SmTiGe (P4/nmm): theory against experiment

Volume
- calculated, r²SCAN: 22 Å³/atom
- experiment: 21.45 Å³/atom (diffraction)